Computed values

| formula | space group | method | cell volume per atom [Å³ per atom] | experiment |
|---|---|---|---|---|
| Cu$_{2}$MgBr$_{4}$ | P-42m, No. 111 | r2SCAN+rVV10 | 25.3 | - |
| CuMn$_{2}$O$_{4}$ | Fd-3m, No. 227 | DFT (PBE) | 10.0 | volume 10.25 Å³/atom (diffraction) |
| La$_{5}$Cu$_{4}$P$_{4}$O$_{4}$Cl$_{2}$ | I4/mmm, No. 139 | r2SCAN meta-GGA | 17.8 | - |
| AgTaI6 | C2221 | r2SCAN+rVV10 | 37.6 | - |
| BiAlO3 | R3m | HSE06+D3 | 10.8 | - |
| LuZn$_{3}$ | Cmcm, No. 63 | r2SCAN meta-GGA | 17.5 | - |
| Na$_{4}$AgHgF$_{8}$ | I4/mmm, No. 139 | r2SCAN meta-GGA | 13.9 | - |
| RhAs | Pnma, No. 62 | DFT (PBE) | 15.9 | volume 15.09 Å³/atom (diffraction) |
| (HNO$_{3}$)$_{2}$(Cl$_{2}$) | P2$_{1}$/c, No. 14 | r2SCAN+D4 | 14.1 | - |
| YAl$_{2}$Si$_{2}$ | P4/mmm, No. 123 | r2SCAN meta-GGA | 18.0 | YAl2Si2 (P-3m1): volume 20.06 Å³/atom (diffraction) |
| ScMnCo$_{2}$Si$_{2}$ | P2$_{1}$/m, No. 11 | r2SCAN meta-GGA | 13.2 | - |
| La2TaN3S | P4/nmm | DFT (PBE) | 16.8 | - |
| KNaCdTe$_{2}$ | P-1, No. 2 | DFT (PBE) | 36.8 | - |
| SmZn$_{3}$As$_{3}$ | P6$_{3}$/mmc, No. 194 | r2SCAN meta-GGA | 21.7 | - |
| V$_{3}$F$_{8}$ | R-3, No. 148 | r2SCAN+U | 12.0 | - |
| ScCm3O6 | P21/c | r2SCAN meta-GGA | 14.3 | - |
| Cs$_{34}$Sr$_{7}$S$_{24}$ | P1, No. 1 | r2SCAN meta-GGA | 41.9 | - |
| Cs$_{2}$CdSnSe$_{4}$ | I-42m, No. 121 | HSEsol | 32.5 | - |
| LuIrPtIn | F-43m, No. 216 | r2SCAN meta-GGA | 18.1 | - |
| YCo$_{4}$Cu | P-6m2, No. 187 | r2SCAN meta-GGA | 13.8 | - |
| MnWO4 | P2/c | r2SCAN+U+rVV10 | 11.5 | volume 11.58 Å³/atom (diffraction) |
| YMnGa | P4/nmm, No. 129 | DFT (PBE) | 20.3 | - |
| Na2TiO3 | C2/m | r2SCAN meta-GGA | 10.9 | - |
| MnFeGe$_{4}$ | Cm, No. 8 | r2SCAN meta-GGA | 15.5 | - |
| BaMg | Pm-3m | DFT (PBE) | 41.5 | - |
| Sc$_{3}$C$_{2}$Cl | P-3m1, No. 164 | r2SCAN meta-GGA | 15.0 | - |
| Rb$_{2}$MnS$_{2}$ | Ibam, No. 72 | r2SCAN meta-GGA | 29.4 | volume 29.44 Å³/atom (diffraction) |
| KLaTcO$_{4}$ | C2/m, No. 12 | r2SCAN meta-GGA | 14.1 | - |
| Fe$_{2}$OF$_{3}$ | C2/m, No. 12 | r2SCAN+rVV10 | 11.3 | - |
| K$_{2}$SrFeH$_{6}$ | Fm-3m, No. 225 | DFT (PBE) | 13.3 | - |
| N2S3O2 | P21 | r2SCAN+rVV10 | 17.0 | - |
| TmScO$_{3}$ | R32, No. 155 | r2SCAN meta-GGA | 12.7 | - |